Simulation summary

| Crystal | Symmetry | System | experiment | Theory | Theoretical minimum direct band gap [eV] |
|---|---|---|---|---|---|
| trigonal Al3 As1 Sb2 | P3m1 | - | - | LDA | 0.471 |
| trigonal tin(II) iodide | P3m1 | - | SnI2 (layered 2H-PbI2 type (1T) monolayer, P-3m1): band gap = 2.9 eV (monolayer, film, scanning tunnelling spectroscopy) | HSE06 | 2.328 |
| cubic magnesium peroxide | Pa-3 | -4.5% biaxial (001) strain at constant perpendicular cell length | MgO2 (Pa-3): optical gap = 4.41 eV (nanostructure, UV-Vis absorption) | LDA (VWN) | 4.456 |
| hexagonal zirconium disulfide | P6_3mc | +3% uniaxial strain parallel to [11-20] | - | MGGAC | 2.016 |
| monoclinic S1 Se3 Ti2 | C2/m | fixed Hf2SSe3 cell | - | HSE06+D3(BJ) | 0.730 |
| cubic magnesium sulfate | F-43m | - | - | HSE06 | 7.108 |
| hexagonal Ba1 O3 Pd1 | P6_322 | - | - | B3PW91 | 3.844 |
| tetragonal Ag1 Al1 Se4 Si1 | I-4 | -2% uniaxial strain parallel to [001] | - | HSE06 | 3.231 |